{"formula": "hexagonal TaMoSe₄", "sg": "P6̄m2", "xc": "r2SCAN+rVV10", "volume [Å³/atom]": 21.6}
{"formula": "trigonal W₂Se₃Te", "sg": "P3m1", "xc": "rev-vdW-DF2", "volume [Å³/atom]": 21.7}
{"formula": "hcp Li", "case": "+3.6% isotropic strain within the (112̄0) plane", "xc": "PBE+D3", "volume [Å³/atom]": 19.8, "lab value": "unstrained Li (P63/mmc): volume = 21.34 Å³/atom (78 K, diffraction)"}
{"formula": "orthorhombic Pb₂TiHfO₆", "sg": "Amm2", "case": "pressure: 1.5 GPa", "xc": "PBEsol", "volume [Å³/atom]": 13.1}